Simulation summary

Within DFT (r2SCAN), tetragonal TiNb2B2 (titanium niobium boride) (P4/mbm) is found to have a cell parameter a of 6.124 Å, a lattice parameter c of 3.276 Å, a density ρ of 6.903 g/cm^3, an average nearest-neighbor distance ⟨dNN⟩ of 2.204 Å and a shortest interatomic contact of 1.827 Å.
A hafnium substitutional on uranium in cubic USi3 (uranium silicide) (Pm-3m) (12.5% Hf) was studied in DFT (r2SCAN), where its cell parameter a equals 3.997 Å, its avg. dopant–NN distance (12 neighbors) equals 2.804 Å and its relative variation of the volume per atom equals -0.741 %.
A titanium substitutional on vanadium (site 1 of 3) in tetragonal V6MoRu intermetallic (P4/mmm) (1 in 24) was studied in DFT (r2SCAN), where its cell parameter a equals 4.242 Å, its lattice parameter c equals 6.017 Å, its avg. dopant–NN distance (8 neighbors) equals 2.630 Å and its relative variation of the volume per atom equals 0.689 %.
orthorhombic In6NP5 (Pmm2) was studied in DFT (r2SCAN), where its cell parameter a equals 4.067 Å, its b-axis lattice constant equals 12.29 Å and its lattice parameter c equals 5.711 Å.
A manganese substitutional on titanium in trigonal TiV3In2C2 (titanium vanadium indium carbide) (P3m1) (1 in 4) was studied in DFT (PBEsol), where its cell parameter a equals 2.999 Å, its lattice parameter c equals 13.55 Å, its avg. dopant–NN distance (3 neighbors) equals 1.981 Å and its relative variation of the volume per atom equals -1.058 %.
Pt2AgSe3 (P-3m1) was studied in DFT (r2SCAN), where its cell parameter a equals 7.420 Å, its lattice parameter c equals 5.250 Å, its density ρ equals 9.749 g/cm^3, its average nearest-neighbor distance ⟨dNN⟩ equals 2.521 Å and its average distance between Se and its 3 nearest neighbours equals 2.484 Å.
Within r2SCAN+D3(BJ), trigonal Hf2NbS3Te3 (P3m1) is found to have a cell parameter a of 3.687 Å and a lattice parameter c of 19.16 Å.
A magnesium substitutional on vanadium in C15 TaV2 (1 in 16) was studied in DFT (r2SCAN), where its cell parameter a equals 7.137 Å, its avg. dopant–NN distance (6 neighbors) equals 2.608 Å and its relative variation of the volume per atom equals 1.457 %.
O substituting for C in Hf2Ti2CN3 (P4/mmm) (1 in 4) was studied in DFT (r2SCAN), where its cell parameter a equals 4.420 Å, its lattice parameter c equals 4.421 Å, its avg. dopant–NN distance (6 neighbors) equals 2.322 Å and its relative variation of the volume per atom equals 0.034 %.
Within DFT (r2SCAN), a lead substitutional on chromium (site 2 of 2) in rhombohedral GeCr2VSe6 (R3) (1 in 8) is found to have a cell parameter a of 6.508 Å, a lattice parameter c of 17.56 Å, an avg. dopant–NN distance (6 neighbors) of 2.847 Å and a relative variation of the volume per atom of 3.342 %.
monoclinic Nb3WS8 (niobium tungsten sulfide) (Cm) was studied in rVV10, where its cell parameter a equals 5.770 Å, its b-axis lattice constant equals 3.332 Å and its lattice parameter c equals 24.46 Å.
Within DFT (r2SCAN), Sc5CoZn4 (P4/mmm) is found to have a cell parameter a of 3.283 Å and a lattice parameter c of 16.62 Å.
Within hybrid DFT (HSE06), a bromine substitutional on iodine (site 2 of 2) in orthorhombic InSnI3 (indium tin iodide) (Cmcm) (1 in 18) is found to have a cell parameter a of 4.588 Å, a b-axis lattice constant of 15.19 Å, a lattice parameter c of 11.77 Å, an avg. dopant–NN distance (4 neighbors) of 3.307 Å and a relative variation of the volume per atom of -0.531 %.
A lead substitutional on arsenic (3-fold site) in hexagonal MoNiAs (molybdenum nickel arsenide) (P-62m) (1 in 9) was studied in DFT (r2SCAN), where its cell parameter a equals 6.025 Å, its lattice parameter c equals 3.935 Å, its avg. dopant–NN distance (3 neighbors) equals 2.483 Å and its relative variation of the volume per atom equals 2.895 %.
Li substituting for Mg in MgYAu2 (P63/mmc) (1 in 8) was studied in DFT (r2SCAN), where its cell parameter a equals 4.626 Å, its lattice parameter c equals 9.037 Å, its avg. dopant–NN distance (6 neighbors) equals 2.755 Å and its relative variation of the volume per atom equals -0.472 %.
A titanium substitutional on aluminum (next to 2 As and 2 P) in orthorhombic Al3PAs2 (Imm2) (1 in 15) was studied in DFT (r2SCAN), where its cell parameter a equals 3.990 Å, its b-axis lattice constant equals 11.94 Å, its lattice parameter c equals 5.594 Å, its avg. dopant–NN distance (4 neighbors) equals 2.493 Å and its relative variation of the volume per atom equals 0.829 %.
Measurements on Pt2Si (I4/mmm) find a = 3.93, c = 5.92 Å (ZrH2 type). Within DFT (r2SCAN), Pt2Si (I4/mmm) is found to have a cell parameter a of 3.942 Å and a lattice parameter c of 5.964 Å.
A phosphorus substitutional on oxygen (site 3 of 4) in triclinic Li6Nb2O7 (lithium niobium oxide) (P-1) (3.57% P) was studied in DFT (r2SCAN), where its cell parameter a equals 5.262 Å, its b-axis lattice constant equals 5.309 Å, its lattice parameter c equals 6.084 Å, its avg. dopant–NN distance (6 neighbors) equals 2.357 Å and its relative variation of the volume per atom equals 3.131 %.
monoclinic Ga5N3As2 (C2) was studied in hybrid DFT (HSE06), where its cell parameter a equals 10.95 Å, its b-axis lattice constant equals 4.963 Å, its lattice parameter c equals 7.781 Å, its density ρ equals 5.932 g/cm^3, its average nearest-neighbor distance ⟨dNN⟩ equals 2.067 Å and its angle β between the conventional lattice vectors a and c equals 134.3 degrees.
Experiment gives ZrTe5 (Cmcm) a = 3.98, b = 14.5, c = 13.72 Å (orthorhombic Cmcm, earlier experimental structure determination, on the paper's own axes). orthorhombic ZrTe5 (zirconium telluride) (Cmcm) was studied in r2SCAN+D3(BJ), where its cell parameter a equals 4.021 Å, its b-axis lattice constant equals 14.76 Å and its lattice parameter c equals 13.65 Å.
tetragonal MnAgZn intermetallic (P4/nmm) was studied in DFT (r2SCAN), where its cell parameter a equals 2.806 Å and its lattice parameter c equals 10.44 Å.
Within DFT (r2SCAN), Hf substituting for Sc in orthorhombic LaScO3 (Pnma) (1 in 8) is found to have a cell parameter a of 5.809 Å, a b-axis lattice constant of 8.104 Å, a lattice parameter c of 5.697 Å, an avg. dopant–NN distance (6 neighbors) of 2.087 Å and a relative variation of the volume per atom of 0.660 %.
Within hybrid DFT (HSE06), Si substituting for O (next to 1 In and 2 Ta) in wolframite InTaO4 (P2/c) (1 in 16) is found to have a cell parameter a of 4.732 Å, a b-axis lattice constant of 6.046 Å, a lattice parameter c of 5.377 Å, an avg. dopant–NN distance (3 neighbors) of 2.222 Å and a relative variation of the volume per atom of 6.104 %.
A selenium substitutional on oxygen (site 2 of 2) in monoclinic LaNbO4 (1 in 16) was studied in DFT (PBEsol), where its cell parameter a equals 7.461 Å, its b-axis lattice constant equals 11.75 Å, its lattice parameter c equals 5.341 Å, its mean shortest interatomic distance from the doping site equals 2.525 Å and its relative variation of the volume per atom equals 5.530 %.